PtPdGeSi (No. 6), under 7.5 GPa pressure by PBE -> volume 15.3 Å³/atom
ordered Mo0.5W0.5O3 (No. 99) by r2SCAN -> volume 14.1 Å³/atom
HfVCN (No. 160), +2% uniaxial deformation along [1-100] by PBEsol -> volume 10.3 Å³/atom
TaNbAl6 (C2/m) by PET-OMat-S (machine-learned potential) -> volume 16.0 Å³/atom
galena (PbS) (Fm-3m), +0.75% biaxial strain in the (001) plane by PBE -> volume 27.3 Å³/atom [expt.: unstrained PbS (Fm-3m): volume 25.86 Å³/atom (120 K, diffraction)]
ordered Ga0.5In0.5N (No. 129) by PET-OMAD-S (machine-learned potential) -> volume 11.1 Å³/atom
Mo4WZrN6 (No. 156), under 8 GPa pressure by PET-OMat-S (machine-learned potential) -> volume 10.2 Å³/atom
WNbS4 (No. 8) by GFN1-xTB (tight binding) -> volume 16.3 Å³/atom
Sn2Ag3Li3 (No. 160) by r2SCAN -> volume 17.8 Å³/atom
WTiN2 (No. 166), under 4.5 GPa pressure by PBE -> volume 9.8 Å³/atom
AlSrSiH (No. 156) by rVV10 -> volume 19.3 Å³/atom
tritin tetranitride (Sn3N4) (No. 159) by PET-MAD-S 1.6 (machine-learned potential) -> volume 17.0 Å³/atom
2H-gallium monoarsenide by LAK -> volume 23.9 Å³/atom [expt.: GaAs (F-43m): volume 22.59 Å³/atom (diffraction)]
rutile-type silicon(IV) oxide, under 8 GPa pressure by PET-OMat-S (machine-learned potential) -> volume 7.8 Å³/atom [expt.: SiO2 (P42/mnm) at ambient pressure: volume 7.77 Å³/atom (diffraction)]
platinum monosilicide (PtSi) (No. 198) by PBEsol -> volume 14.7 Å³/atom [expt.: PtSi (Pnma): volume 14.79 Å³/atom (diffraction)]
CrTaN2 (No. 44) by MACE-MPA-0 (machine-learned potential) -> volume 9.7 Å³/atom